TlMnAlF6 (space group P312) by HSE06 => computed widest gap near the Fermi level 5.451 eV, computed gap between filled and empty levels 5.451 eV, largest spin moment on one atom 4.465 μB
CsK2ScP2O8 (space group P-3m1), neutral P interstitial, 28-atom cell by HSE06 => computed widest gap near the Fermi level 2.169 eV, computed gap between filled and empty levels 2.169 eV, net spin moment of the cell 1 μB, largest spin moment on one atom 0.176 μB
La2PbCl2 (lanthanum lead chloride) (space group P-3m1) by HSE12 => computed widest gap near the Fermi level 0.844 eV, computed gap between filled and empty levels 0.844 eV
TiMo4S8Se2, Re dopant on a Mo site (site 2 of 4) in a sheet, site fraction 1/8 by HSE06 => computed widest gap near the Fermi level 0.864 eV, computed gap between filled and empty levels 0.000 eV
ordered Cd0.75Zn0.25Se (space group P-43m), neutral Se vacancy defect, 32-atom supercell by DD-RSH-CAM => computed widest gap near the Fermi level 2.326 eV, computed gap between filled and empty levels 2.326 eV
M-YTaO4 (space group C2/c), Lu substituting for Y, 1 in 4 by TASK => computed widest gap near the Fermi level 5.281 eV, computed gap between filled and empty levels 5.281 eV; vs measured: undoped YTaO4 (C2/c): band gap = 5.0 eV (transmittance)
scandium sesquitelluride (space group C2/m) by r²SCANh+SOC => computed widest gap near the Fermi level 0.429 eV, computed gap between filled and empty levels 0.429 eV
ordered Mg0.75Zn0.25O (space group C2/c) by DD-RSH-CAM => computed widest gap near the Fermi level 7.132 eV, computed gap between filled and empty levels 7.132 eV
sodium hydroselenide (space group Ama2) by DSH => computed widest gap near the Fermi level 5.484 eV, computed gap between filled and empty levels 5.484 eV
ordered PbS0.625Se0.375 (space group P2/m), Br dopant on a Se site (site 1 of 2), site fraction 1/6 by HSE06 => computed widest gap near the Fermi level 0.757 eV, computed gap between filled and empty levels 0.000 eV
ordered Hg0.125Zn0.875S0.875Te0.125 (space group Pm) by LDA => computed widest gap near the Fermi level 0.343 eV, computed gap between filled and empty levels 0.343 eV
CuAlSeTe (space group I212121), neutral Cu vacancy defect, 32-atom supercell by LDA => computed widest gap near the Fermi level 1.050 eV, computed gap between filled and empty levels 0.000 eV
CuAsO4 (space group I-4) by DD-RSH-CAM (remark: doubtful) => computed widest gap near the Fermi level 3.575 eV
monoclinic caesium tetraiodocadmate (space group P21/m), neutral I vacancy defect (5-fold site), 28-atom supercell by LDA (remark: doubtful: the moment doesn't fit the electron count, so bands are partly filled on this k-mesh) => computed widest gap near the Fermi level 2.104 eV, computed gap between filled and empty levels 0.000 eV
AgCd2GaTe4 (silver cadmium gallium telluride) (space group I-42m) by DD-r²SCANH => computed widest gap near the Fermi level 1.522 eV, computed gap between filled and empty levels 1.522 eV
CsSnGaF6 (cesium tin gallium fluoride) (space group P1), neutral F vacancy defect (site 4 of 6), 27-atom supercell by N12 => computed widest gap near the Fermi level 2.153 eV, computed gap between filled and empty levels 0.213 eV
caesium hydride (space group P63/mmc), neutral H vacancy defect, 36-atom supercell by HSE06 => computed widest gap near the Fermi level 2.187 eV, computed gap between filled and empty levels 0.723 eV, net spin moment of the cell 1 μB, largest spin moment on one atom 0.016 μB; vs measured: CsH (Fm-3m): band gap = 4.4 eV (at zero pressure)
Pb4Cd2SnTe7 (lead cadmium tin telluride) (space group Cm) by r2SCAN => computed widest gap near the Fermi level 0.279 eV, computed gap between filled and empty levels 0.279 eV
ordered Cd0.5Hg0.5S0.25Se0.75 (space group R3m) by PBE0 => computed widest gap near the Fermi level 1.114 eV, computed gap between filled and empty levels 1.114 eV
K3SiTe3 (space group C2/m), neutral Te vacancy defect (7-fold site), 28-atom supercell by r2SCAN => computed widest gap near the Fermi level 1.779 eV, computed gap between filled and empty levels 1.779 eV
powellite (calcium molybdenum oxide), S dopant on an O site, site fraction 1/16 by GW (G₀W₀@r²SCAN) => computed widest gap near the Fermi level 4.464 eV, computed gap between filled and empty levels 4.464 eV; vs measured: undoped CaMoO4 (tetragonal scheelite, I41/a): band gap = 3.79 eV (powder, UV-vis diffuse reflectance)
indium(II) sulfide (space group Pnnm) by HSE06 => computed widest gap near the Fermi level 2.191 eV, computed gap between filled and empty levels 2.191 eV; vs measured: band gap = 2.11 eV (orthorhombic, single crystal, 10 K, optical absorption)
ordered Mg0.5Zn0.5S0.625Se0.375 (space group P3m1), Te dopant on a Se site (site 3 of 3), site fraction 1/9 by HSE06 => computed widest gap near the Fermi level 2.570 eV, computed gap between filled and empty levels 2.570 eV
CoAl2S4 (cobalt aluminum sulfide) (space group I41/amd) by HSE06 (remark: not the ground state) => computed widest gap near the Fermi level 2.232 eV, computed gap between filled and empty levels 2.232 eV, largest spin moment on one atom 2.566 μB